[DFT-PBEsol] CdSn3O4, two-dimensional structure, in-plane uniaxial ε = +2%, ⊥ shortest lattice translation, other dimensions kept constant: energy relative to the unstrained cell = 2.631 meV/atom, uniaxial stress, positive in tension = 1.219 N/m
[DFT-HSE06] tetragonal Ba2ZrTiO6 (No. 123), uniaxially strained by -1.6% along [001]: theoretical band gap = 3.66 eV; vs experiment: unstrained Ba2ZrTiO6 (alloy, Pm-3m): band gap = 3.3 eV (diffuse reflectance)